Calculated properties

r2SCANh predicts that Pb5(PO4)2(P2O7) in R-3m has a magnetic moment of 0.00 μB/atom.

r²SCAN predicts that SrFeC in P21/c has a density of 5.02 g/cm³, an energy above competing phases of 197 meV/atom and a cohesive energy of 4.59 eV/atom.

r²SCAN gives Na2SnRuO6 in P21/c a density of 5.33 g/cm³, an energy above competing phases of 116 meV/atom and a cohesive energy of 4.35 eV/atom.

r²SCAN predicts that VCoB8 in P21/c has a volume of 7.5 Å³/atom.

r²SCAN predicts that a (100)-oriented surface of LuCoC in P21/c (NM calculation) has a surface energy of 1.22 J/m2.

r²SCAN gives MnFe4 in Fmmm a shear modulus of 47 GPa and a Young's modulus of 123 GPa.

r²SCAN predicts that Ni2CoS6 in Pnnm has a volume of 15.2 Å³/atom.

r²SCAN predicts that Cs3Mn3InAsF9 in I-42m has a volume of 17.6 Å³/atom.

r²SCAN predicts that Ta7Si in C2/m has a formation energy of -0.23 eV/atom.

r²SCAN gives TbInSiO5 in Pbca a formation energy of -2.97 eV/atom.

AFQMC on cohesion (against r2SCAN) gives MgBe2P2 in P-3m1 a correction by AFQMC to the cohesive energy of -0.05 eV per atom.

r2SCAN+U predicts that T′-Nd2CuO4 has a bulk modulus of 150 GPa.

r2SCAN+rVV10 gives ZnZrTe3 in P21/m a volume of 29.7 Å³/atom.

r²SCAN predicts that TiMnH in P4/mmm has a volume of 10.6 Å³/atom.

r²SCAN predicts that YMo5 in P6/mmm has a magnetic moment of 0.00 μB/atom.

the RPA on the volume (on r2SCAN's orbitals) predicts that ordered Sn0.875Ge0.125O2 in Immm has a volume by the RPA of 11.63 Å³ per atom.

diffusion Monte Carlo on cohesion (with LDA's fixed nodes) gives B6S in Pmna a cohesive energy by diffusion Monte Carlo of 5.90 eV per atom.

r2SCAN+rVV10 predicts that ZnSnSiO5 in P-1 has a density of 4.91 g/cm³, an energy above competing phases of 61 meV/atom and a cohesive energy of 5.27 eV/atom.

r²SCAN gives RbSbO3 in R-3 a shear modulus of 35 GPa and a Young's modulus of 91 GPa.

r²SCAN predicts that Al2HfN3 in P42/mmc has a volume of 11.9 Å³/atom.

r2SCAN+rVV10 gives CmPS3 in P-1 a density of 5.18 g/cm³, an energy above competing phases of 114 meV/atom and a cohesive energy of 4.58 eV/atom.

r2SCAN, harmonic gives Ca5Zr3Ge7TeO28 in P2/m a lowest optical phonon at Γ (negative if imaginary) by r2SCAN of -86 cm⁻¹, a highest phonon at Γ without the LO shift by r2SCAN of 838 cm⁻¹, a lowest phonon among the waves that double the cell (negative if imaginary) by r2SCAN of -82 cm⁻¹, a most imaginary phonon (negative, or 0 if there is none) by r2SCAN of -86 cm⁻¹ and a top of the phonon spectrum by r2SCAN of 844 cm⁻¹.

PBEsol+DMFT at 600 K with U = 4.6 eV and a fixed double counting, paramagnetic gives CrRu2Rh2 in R-3m (u: 4.6, double counting: fixed, bands: pbesol, kelvin: 600) a paramagnet's gap by DMFT of 0.0 eV, a mass enhancement by DMFT of 1.75, an electronic heat capacity coefficient γ by DMFT, per formula unit of 23.6 mJ/(mol K²), a paramagnet's largest lasting local moment along one axis by DMFT of 1.51 μB and a largest instantaneous local moment along one axis by DMFT of 2.64 μB.

r²SCAN predicts that PtBe in P213 has a volume of 11.8 Å³/atom.

r2SCAN+rVV10 predicts that La2Ni2Se5 in C2 (remark: the magnetic order is undecided) has a largest atomic moment of 0.33 μB, a magnetisation of 0.00 T, a size of the spin polarisation at Fermi level of 0.00 % and a lead of parallel spins over the best other order of -2 meV per magnetic atom.

r²SCAN gives RuRh2PtAl4 in P4/mmm a formation energy of -1.08 eV/atom.

r²SCAN predicts that Fe2Al5Ge3 in Cmc21 has a volume of 15.1 Å³/atom.

r2SCAN+rVV10 predicts that NiAu4S3 in C2 has a largest atomic moment of 1.22 μB, a magnetisation of 0.00 T, a size of the spin polarisation at Fermi level of 0.00 % and a lead of parallel spins over the best other order of -101 meV per magnetic atom.

r²SCAN predicts that the (11-23) surface of La2Ni17 in R-3m has a surface energy of 1.92 J/m2.

r2SCAN+U predicts that LaTiO3 in R-3c has a volume of 12.5 Å³/atom. Measurements on LaTiO3 (Pm-3m) find a volume of 12.05 Å³/atom (diffraction).

HSE06 predicts that Be2Sc3O2N3 in Cmc21 has a calculated band gap of 1.47 eV.

r²SCAN gives YMn2AlC in Cmcm a largest atomic moment of 2.44 μB, a magnetisation of 0.00 T, a size of the spin polarisation at Fermi level of 0.00 % and a lead of parallel spins over the best other order of -99 meV per magnetic atom.